compound; space group; system; measured; method; mean atomic volume [A^3/atom]
Sc2Ga4AlInO12; C2; -; -; PBEsol; 11.4
RaN2; C2/c; -0.75% biaxial strain in the (010) plane; -; PET-MAD-S 1.6 (machine-learned potential); 20.4
Pb2NbIrO6; Fm-3m; -; -; LDA; 12.4
YGa2Sb; P4/mmm; -; -; r2SCAN; 21.9
ZrNbGa; I4/mmm; -; -; r2SCAN; 18.9
Ti3AlC2; P63/mmc; -1% biaxial strain in the (11-20) plane; -; r2SCAN; 12.5
ZrIrSi; P-62m; -; -; PBEsol; 15.7
FeAu7; Fm-3m; -; -; r2SCAN; 17.1
NiAg2Cu5; Pmmm; -; -; PBEsol; 12.6
TaMoN; P4/nmm; +2% uniaxial strain along [001]; unstrained TaMoN (P4/nmm): volume 12.34 Å³/atom (diffraction); PBEsol; 12.3
4H-Ge; -; -; Ge (Fd-3m): volume 22.63 Å³/atom (diffraction); GFN1-xTB (tight binding); 24.4
CsIH6; R-3m; -; -; MS1; 20.6